DFT results

Formula	Symmetry	Case	Theory	Remark	Result	observed
rhombohedral LiFeF6	R-3, #148	keeping the LiOsF6 lattice	r²SCAN	doubtful: two programs disagree under PBEsol	max. atomic spin moment ms 2.392 μ_B	-
tetragonal Hf3TiPd2	P4mm, #99	biaxially strained by -1.6% in the (001) plane	r²SCAN	-	out-of-plane strain normal to (001) 2.724 %	-
tetragonal NbNi2Si2	I4/mmm, #139	-	PET-OMAD-S (machine-learned potential)	-	GH 62.28 GPa; modulus of elasticity (Hill average) 168.4 GPa; C11 232.9 GPa; C12 157.1 GPa; C13 164.7 GPa; C33 281.1 GPa	-
tetragonal CdY2Ag	P4/mmm, #123	biaxially strained by +2.4% in the (001) plane	MACE-MPA-0 (machine-learned potential)	-	minimum optical phonon frequency ω_min at the Γ point (imaginary modes negative) 74.62 cm^-1	-
trigonal Al3PAsSb	P3m1, #156	-	GGA-PBEsol	-	conduction-band effective mass 0.33 m_e	-
rhombohedral KYSSe	R3m, #160	-	GGA-PBEsol	-	conduction-band effective mass 0.53 m_e	-
CdSbP	I212121	-	HSE	-	E_f -0.1 eV atom⁻¹	-
tetragonal YCo2SiP	I4mm, #107	-	SevenNet-l3i5 (machine-learned potential)	-	minimum optical phonon frequency ω_min at the Γ point (imaginary modes negative) 150.1 cm^-1	-
Ta2VRu3Co3Pt3	P-1	-	PET-OMat-S (machine-learned potential)	-	GH 147.5 GPa; modulus of elasticity (Hill average) 366.8 GPa; highest phonon frequency at q = 0 for the cell used in the calculation 247.1 cm^-1; excess enthalpy over a mechanical mixture of Pmmm VRuCoPt and Pmmm TaRuCoPt 11.76 meV atom⁻¹; νH 0.244; longitudinal acoustic velocity (polycrystalline average) 5.438 km/s	-
orthorhombic TaRuIrCu	Pmmm, #47	-	LAK	-	E_f -0.3 eV atom⁻¹	-
tetragonal Mg3Ir2Ag	P4/mmm, #123	-	GGA-PBEsol	-	density of electronic states g(E) within roughly 0.2 eV on either side of the Fermi level 0.337 states/eV per atom; GH 57.41 GPa; modulus of elasticity (Hill average) 148.2 GPa; C11 164.4 GPa; C12 106.2 GPa; C13 88.80 GPa	-
tetragonal Ag2ZnPbS4	I-4, #82	-	HSE	-	calculated smallest direct gap 0.805 eV; hole effective mass (harmonic mean over directions) 0.315 m_e	-
wurtzite LiF	-	-	PET-OMat-S (machine-learned potential)	-	volume per atom 10 Å³ per atom	LiF (Fm-3m): volume = 8.17 Å³/atom (diffraction)
monoclinic Cd3Zn2SeSTe3	Cm, #8	-	GGA-PBEsol	-	E_f -0.5 eV atom⁻¹	-
triclinic CsRb3TlBr5	P1, #1	-	MACE-MPA-0 (machine-learned potential)	-	E_f -1.7 eV atom⁻¹	-
tetragonal Ag2O	P42/mnm, #136	-	DFT-LDA	-	volume per atom 15 Å³ per atom	Ag2O (Pn-3m): volume = 17.50 Å³/atom (diffraction)